First-principles data

MgAu8Al2 (C2/m) by EAM (force field) => arithmetic mean of the Voigt and Reuss shear moduli 23.50 GPa, isotropic Young's modulus in the Voigt–Reuss–Hill (VRH) scheme 66.44 GPa, ν (Hill average) 0.414, speed of sound (longitudinal, polycrystalline) 3.320 km s⁻¹, polycrystalline shear wave velocity 1.272 km s⁻¹, Debye temperature from elastic constants 166.4 K
Co₃Ge₂ (R3̄m, no. 166), (101̄1) slab, 8.3 Å thick by DFT-PBEsol => average distance from each atom to its closest neighbor 2.368 angstrom, film thickness (nucleus to nucleus) 7.308 angstrom, shortest nearest-neighbor distance 2.343 angstrom
Sc₂YN (R3̄m, no. 166), neutral vacancy on the Sc sublattice, simulation box of 36 atoms by HSE12s => near-Fermi-level density of states (DOS, window half-width ≈ 0.4 eV) 0.834 states/eV per atom
IrRu₃ (Pmmn, no. 59), (100) slab, 4.3 Å thick by DFT-PBEsol => near-Fermi-level density of states (DOS, window half-width ≈ 0.2 eV) 1.513 states/eV per atom
LiVO2 (I41/amd), neutral O interstitial, 32-atom cell by WC => near-Fermi-level density of states (DOS, window half-width ≈ 0.4 eV) 0.432 states/eV per atom, total magnetic moment per cell 0.006 Bohr magnetons, highest spin moment of any atom 1.482 Bohr magnetons
Al₂GaAs₂Sb (P1, no. 1), Ge incorporated on the Ga sublattice (next to 3 As and 1 Sb), 1/4 substitution by DFT (r2SCAN) => cell parameter a 4.148 angstrom, cell parameter along the b axis 7.185 angstrom, c 10.94 angstrom, average of the 4 shortest interatomic distances from the doping site 2.608 angstrom, lattice volume change on a per-atom basis 1.032 %
InSb₂O₄Br (P4/mmm, no. 123) by SevenNet-l3i5 (machine-learned potential) => mean atomic volume 16.5 A^3/atom
ScYN₂ (C2/m, no. 12), neutral vacancy on the N sublattice (next to 1 Sc and 5 Y), simulation box of 32 atoms by hybrid DFT (HSE06) => computed widest band gap in the vicinity of the Fermi level 0.864 eV, computed E_gap (HOMO-LUMO) 0.000 eV
FeMn₃Ca₂C₄ (C2, no. 5) by PET-OMat-S (machine-learned potential) => polycrystalline shear wave velocity 3.801 km s⁻¹, Debye temperature from elastic constants 560.8 K
cobalt monosilicide (P2₁/c, no. 14), (010) slab, 8.7 Å thick by OFR2 => work function Φ 4.51 eV [lab value: CoSi (P213): work function 4.87 eV (polycrystal)]
Cu₂MgSiTeS₃ (Pmn2₁, no. 31) by DFT (r2SCAN) => mean atomic volume 20.5 A^3/atom
SnZnAg₂S₃Te (P1, no. 1), Cl incorporated on the Te sublattice, 1/5 substitution by WC (remark: doubtful: it includes the strain energy of another functional's geometry) => substitution energy E_sub -1.40 eV
Ag₂Zr (I4/mmm, no. 139), Ti incorporated on the Zr sublattice, 1/9 substitution by DFT (r2SCAN) => substitution energy E_sub 0.18 eV
monoclinic ferric arsenate (P2₁/c, no. 14) by r2SCAN+rVV10 (remark: not the ground state) => highest spin moment of any atom 3.973 Bohr magnetons [lab value: ordered moment 4.01 μB (for Fe, 4.2 K, time-of-flight neutron powder diffraction)]
ZnAu₂Sc (Fm3̄m, no. 225) by DFT (r2SCAN) => cell parameter a 6.526 angstrom
Ba4La3YTe8 (R-3m), Ca substituting for Ba (site 1 of 2), 1 in 8 by mBEEF (remark: doubtful: it includes the strain energy of another functional's geometry) => substitution energy E_sub 0.95 eV
UCaBa₂O₆ (P2₁/c, no. 14), (010) slab, 9.1 Å thick by hybrid DFT (HSE06) => computed band gap 3.39 eV
InPd₃ (Pm3̄m, no. 221), Sb incorporated on the Pd sublattice, 1/24 substitution by r2SCAN+SOC => near-Fermi-level density of states (DOS, window half-width ≈ 0.4 eV) 0.415 states/eV per atom
TaNb2WS8 (P-6m2), Se substituting for S (site 3 of 4), 1 in 32 by r2SCAN+rVV10+SOC (remark: doubtful: the cells may differ in a second way, such as a distortion that only some of them made, so their differences needn't come from the stated change) => substitution energy E_sub 0.45 eV
NiLa₂S (Cmcm, no. 63), (001) slab, 4.1 Å thick by HISS (remark: doubtful) => near-Fermi-level density of states (DOS, window half-width ≈ 0.2 eV) 0.589 states/eV per atom
BaSr3Bi2S (I4mm) by DFT (LDA) (remark: doubtful: the cell and its end members may not have kept one structure) => formation energy referenced to the I4/mmm phases of Sr₄Bi₂S and Ba₄Bi₂S -40.48 meV per atom
Sc₄SbTeS₂ (P2/m, no. 10) by DFT (r2SCAN) => mean atomic volume 21.3 A^3/atom
Mg3Au2InGe3 (Cm) by hybrid DFT (HSE06) => heat of formation -0.19 eV/atom
ZnNiRhTa (I4̄m2, no. 119), Ti incorporated on the Ta sublattice, 1/8 substitution by HISS (remark: doubtful: the average over energy may be far from the value at the Fermi level itself, and can even change the other way) => near-Fermi-level density of states (DOS, window half-width ≈ 0.4 eV) 0.166 states/eV per atom
SiBiTe₃ (P3̄1m, no. 162), isolated sheet, 1L by HSE06+D3 => E_vac − E_CBM 3.73 eV
Cu2CdGeS3Se (Cm), (010) surface, 7.8 Å film by DFT-PBEsol => ionization potential (IP) 5.61 eV
magnesium orthogermanate (R3̄, no. 148) by DFT (r2SCAN) => static dielectric constant κ 5.8
AgSrBa₂ (Pnma, no. 62), (010) slab, 11.1 Å thick by r2SCAN+rVV10 => γ_surf 0.45 J/m2
VOF (P41212) by r2SCAN+D3(BJ) => highest spin moment of any atom 1.641 Bohr magnetons
BiZrHfSb (P3̄m1, no. 164) by DFT (r2SCAN) => near-Fermi-level density of states (DOS, window half-width ≈ 0.4 eV) 0.392 states/eV per atom
WTi₂Si₂ (P4/mbm, no. 127) by hybrid DFT (HSE06) => computed band gap 0.00 eV
Li₄K₂AsSb (Pmm2, no. 25), Ge incorporated on the Sb sublattice, 1/4 substitution by DFT (r2SCAN) => cell parameter a 4.539 angstrom, cell parameter along the b axis 6.873 angstrom, c 6.468 angstrom, average of the 6 shortest interatomic distances from the doping site 2.690 angstrom, lattice volume change on a per-atom basis -0.901 %